[optB86b-vdW] Ag2RbS4Sb (P3221): lattice constant a = 6.628 Å, lattice constant c = 16.659 Å; vs observed: a = 6.63, c = 16.7 Å (diffraction)
[OFR2] Si2Th3 (P4/mbm): lattice constant a = 7.800 Å, lattice constant c = 4.119 Å; vs observed: a = 7.835, c = 4.154 Å (diffraction)
[hybrid DFT (HSE06)] AlB2-type chromium diboride (P6/mmm): lattice constant a = 2.982 Å, lattice constant c = 3.089 Å; vs observed: a = 2.974, c = 3.071 Å (ceramic, 298 K, X-ray powder diffraction)
[RPBE] CdI2-type titanium ditelluride (remark: it relaxed far from the starting structure): lattice constant a = 3.811 Å, lattice constant c = 9.180 Å; vs observed: a = 3.77, c = 6.49 Å (hexagonal)
[revTPSS] Co3O4 (Fd-3m): lattice constant a = 8.060 Å; vs observed: a = 8.08 Å (powder X-ray diffraction)
[r2SCAN+rVV10] seligmannite AsCuPbS3: lattice constant a = 7.597 Å, lattice constant b = 8.057 Å, lattice constant c = 8.775 Å; vs observed: a = 7.634, b = 8.076, c = 8.737 Å (diffraction, on the paper's own axes)
[r2SCANh] Ba3Ho2P4S16 (Pbcn): lattice constant a = 19.251 Å, lattice constant b = 10.331 Å, lattice constant c = 12.669 Å; vs observed: a = 19.088, b = 10.248, c = 12.565 Å (293 K, diffraction, on the paper's own axes)
[vdW-DF3-opt2] In2Na2S6Si (Cc): lattice constant a = 12.045 Å, lattice constant b = 7.753 Å, lattice constant c = 12.242 Å, cell angle β = 108.69 degrees
[DFT (r2SCAN)] D03 triiron aluminide: lattice constant a = 5.785 Å; vs observed: a = 5.792 Å (BiF3 type (D03))
[HSEsol] magnesium aluminate spinel (Fd-3m): lattice constant a = 8.034 Å; vs observed: a = 8.08 Å (spinel, 299 K, X-ray diffraction)
[BLYP] monoclinic copper(II) fluoride: lattice constant a = 3.521 Å, lattice constant b = 4.665 Å, lattice constant c = 5.391 Å, cell angle β = 118.89 degrees; vs observed: a = 3.302, b = 4.56, c = 5.352 Å (295 K, powder X-ray diffraction, on the paper's own axes)
[revPBE] antifluorite lithium telluride: lattice constant a = 6.597 Å; vs observed: a = 6.517 Å